formula  space group  case  functional  volume [Å³ per atom]  observed
W2Rh2C  R-3m  -0.75% biaxial strain in the (0001) plane  PET-OMAD-S (machine-learned potential)  12.7  -
LaInSb  No. 109  P = 1.5 GPa  SevenNet-l3i5 (machine-learned potential)  30.5  -
Co₂Pt₅NiSi₈  No. 8  -  MACE-MPA-0 (machine-learned potential)  14.0  -
3R-WS2  R3m  +0.8% uniaxial strain along [11-20]  optB88-vdW  18.5  unstrained WS2 (R3m): volume 17.74 Å³/atom (diffraction)
ScGaO₃  No. 194  uniaxial strain ε = -1% along [0001]  MACE-MPA-0 (machine-learned potential)  11.3  -
TaNbC2  P-6m2  -  DFT (PBE)  13.3  -
W₃MoSe₈  No. 187  P = 2 GPa  PBE+D3(BJ)  19.2  -
tetragonal perovskite barium titanate  -  P = 8 GPa  PET-OMAD-S (machine-learned potential)  12.0  BaTiO3 (P4mm) at ambient pressure: volume 12.86 Å³/atom (diffraction)
NiGe₂ (nickel digermanide)  No. 64  +1% (001) biaxial strain  DFT (PBEsol)  14.9  -
NbAl2  I4/mmm  -  DFT (PBE)  16.5  -
rock-salt InN  Fm-3m  at 12 GPa  TPSS  12.1  InN (P63mc) at ambient pressure: volume 15.39 Å³/atom (diffraction)
CoPt₂NiGe₄  No. 6  uniaxial strain ε = -1.6% along [100]  PET-OMat-S (machine-learned potential)  15.2  -
NiFe  Pmm2  -  EAM (force field)  11.3  NiFe (P4/mmm): volume 11.49 Å³/atom (diffraction)
Ge₅Si₉  No. 160  -1.5% (101̄0) biaxial strain  MACE-MPA-0 (machine-learned potential)  20.9  -
ZrSiC₂  No. 186  P = 6 GPa  DFT (PBE)  13.0  -
Zr6FeTe2  P-62m  +1.5% biaxial strain in the (0001) plane  DFT (PBE)  21.7  -
PbMgSSe  No. 160  -  DFT (PBEsol)  22.9  -
Sb₈Se₃Te  No. 156  -1.2% (0001) biaxial strain  PET-OMat-S (machine-learned potential)  29.5  -
TiNbRuAl  No. 216  P = 10 GPa  MACE-MPA-0 (machine-learned potential)  15.2  -
YSc5In2N8  R3m  +1.5% uniaxial strain along [11-20]  SevenNet-l3i5+D3(BJ) (machine-learned potential)  12.1  -
NiSi2  Fm-3m  -  DFT (PBEsol)  13.0  volume 13.17 Å³/atom (diffraction)
beta-LiPb  Pm-3m  -  r2SCAN+D3(BJ)  21.5  volume 21.84 Å³/atom (diffraction)
B₂NSb  No. 156  -  DFT (PBEsol)  11.7  -
CuAuSn₆Bi₂  No. 5  -  MACE-MPA-0 (machine-learned potential)  26.6  -